formula	space group	system	method	remark	result	measured
NbWS2Se2	P-6m2	-	GFN1-xTB (tight binding)	-	calculated energy band gap 0.0 eV	-
HfNi2Sb (10-10) surface	P63/mmc	11.0 Å slab	DFT-PBE	-	surface energy 2.0 J/m²	-
TaC	F-43m	-	DFT-PBE	-	mean density of states in a window of roughly ±0.2 eV centred on EF 0.356 states/eV per atom; Fermi velocity averaged over the Fermi surface 7.004 10⁵ m/s	-
TaSiC2	P63mc	-	MACE-MPA-0 (machine-learned potential)	without LO-TO splitting	highest Γ-point phonon frequency 621 cm-1	-
In2PSb (11-20) surface	R3m	4.4 Å slab	DFT-PBE	-	average nearest-neighbor distance 2.606 angstrom; vertical distance between the film's topmost and bottommost nuclei 3.203 angstrom; closest atom–atom distance 2.526 angstrom	-
SnGe2W3O15	Cm	-	DFT-PBEsol	-	mean nearest-neighbour (NN) distance of tin for a coordination number of 5 2.085 angstrom; mean nearest-neighbour (NN) distance of germanium for a coordination number of 5 1.883 angstrom	-
RbHInBP2O9	P-1	-	DFT-PBE	-	ρ_calc 3.564 g/cm3; average nearest-neighbor distance 1.579 angstrom; lattice constant a 5.413 angstrom; unit-cell parameter b 8.521 angstrom; lattice constant c 8.588 angstrom; mean nearest-neighbour (NN) distance of rubidium for a coordination number of 10 3.087 angstrom	a = 5.316, b = 8.321, c = 8.484 Å (295 K, X-ray diffraction, on the paper's own axes)
bismuth bromide (BiBr3)	C2/m	nanosheet, 1-layer	r2SCAN+D3(BJ)	doubtful	hole effective mass mh* harmonically averaged over directions 2.716 m_e	-
FeCo2Pt	Pmmm	-	DFT-PBEsol	without LO-TO splitting	highest Γ-point phonon frequency 253 cm-1	-
zinc-blende SiGe (110) surface	F-43m	film thickness: 7.8 Å, termination: H	PBE0@PBE	-	EA 2.8 eV	-
Ge2TeS	-	nanosheet	DFT-PBEsol	doubtful: it includes the strain energy of another functional's geometry	formation energy -0.1 eV atom⁻¹	-
Hf3P2	Pnma	W substituting for Hf (site 1 of 3), 1 in 24	DFT-PBE	doubtful: it includes the strain energy of another functional's geometry	ΔE_sub 2.1 eV	-